First-principles data

HfTi2SiC4 (P3m1), +0.8% biaxial strain in the (0001) plane / DFT (r2SCAN) / calculated band gap Eg 0.99 eV
LiCd2InTe2Se2 (Fmm2) / DD-r2SCANH / calculated band gap Eg 2.23 eV
NbAs2 (C2/m), +0.5% biaxial strain in the (001) plane / PBEsol+DMFT / calculated band gap Eg 0.00 eV [experiment: unstrained NbAs2 (C2/m): band gap 0 eV (a metal, no gap)]
RbKPtF6 (P312) / hybrid DFT (HSE06) / calculated band gap Eg 5.15 eV
Ag2NiCu (P4/mmm) / DFT-LDA / calculated band gap Eg 0.00 eV
GaAl2N3 (I-4m2), +1.6% uniaxial strain along [100] / hybrid DFT (HSE06) / calculated band gap Eg 4.48 eV [experiment: GaAl2N3 (alloy, P63mc): band gap 4.87 eV (film, optical transmittance and reflectance)]
Ti2PdTe3Se3 (R3) / hybrid DFT (HSE06) / calculated band gap Eg 0.34 eV
Cs2AuBr (P4/mmm) / hybrid DFT (HSE06) / calculated band gap Eg 2.58 eV